First-principles data

[GGA-PBEsol] Ag7CuAu in Cm: energy of formation = 0.01 eV per atom
[HSE] SnGe5 in Cmc21 (remark: doubtful: it includes the strain energy of another functional's geometry): energy of formation = 0.04 eV per atom
[LDA] HfZrSn in P-62m (remark: doubtful: it includes the strain energy of another functional's geometry): energy of formation = -0.47 eV per atom
[r²SCAN] Y2Pt3Cu in P63/mmc: energy of formation = -1.05 eV per atom
[LDA] Ni5Ga2Sb in I4/mmm (remark: doubtful: it includes the strain energy of another functional's geometry): energy of formation = -0.25 eV per atom
[LDA] Y3Pd3Si2Ge in P-62m (remark: doubtful: it includes the strain energy of another functional's geometry): energy of formation = -1.00 eV per atom
[optB88-vdW] RuGa2 in Fddd (remark: doubtful: it includes the strain energy of another functional's geometry): energy of formation = -0.34 eV per atom [experimental value: formation enthalpy = -123 kJ/mol (give or take 0.017, by direct synthesis calorimetry)]
[r2SCAN+SOC] W2SeTe3 in Cm (remark: doubtful: it includes the strain energy of another functional's geometry): energy of formation = -0.17 eV per atom
[r²SCAN] BaMgSi in Pnma: energy of formation = -0.42 eV per atom
[r²SCAN] TiRh in Cmcm: energy of formation = -0.82 eV per atom [experimental value: TiRh (phase not stated): formation enthalpy = -0.741 eV/atom (calorimetry at 1400 K, high-temperature mixing calorimetry)]
[r2SCAN-L] ZrFeNi4 in F-43m (remark: doubtful: it includes the strain energy of another functional's geometry): energy of formation = -0.26 eV per atom
[GGA-PBEsol] CsRhSe2 in P-3m1: energy of formation = -0.70 eV per atom
[PET-OMAD-S (machine-learned potential)] Ta2Re3W2 in Cm: energy of formation = -0.10 eV per atom
[r²SCAN] La2LuNiAl3Ge2 in Amm2: energy of formation = -0.74 eV per atom
[r²SCAN] CuBiSe2 in Pnma: energy of formation = -0.31 eV per atom [experimental value: CuBiSe2 (phase not stated): formation enthalpy = -105.9 kJ/mol (298 K, EMF)]
[GGA-PBEsol] CsClF2 in Pnnm: energy of formation = -1.76 eV per atom
[SCAN+rVV10] LiCuAl2Se4 in I-42m: energy of formation = -0.96 eV per atom
[r²SCAN] Zr4NbGa3 in I4/mcm: energy of formation = -0.58 eV per atom
[LDA] Al2NP in Pmc21 (remark: doubtful: it includes the strain energy of another functional's geometry): energy of formation = -0.98 eV per atom
[vdW-DF3-opt1] Pb5S4Te in Immm (remark: doubtful: it includes the strain energy of another functional's geometry): energy of formation = -0.58 eV per atom
[HSE06+D3(BJ)] ZrSnSe4 in Pmn21 (remark: doubtful: it includes the strain energy of another functional's geometry): energy of formation = -0.91 eV per atom
[LDA] TiTa2Nb2 in C2/m (remark: doubtful: it includes the strain energy of another functional's geometry): energy of formation = 0.04 eV per atom
[SG4] Au3Sn in Cmcm (remark: doubtful: it includes the strain energy of another functional's geometry): energy of formation = -0.03 eV per atom
[r2SCAN+rVV10] BaIrP in Cmce: energy of formation = -1.09 eV per atom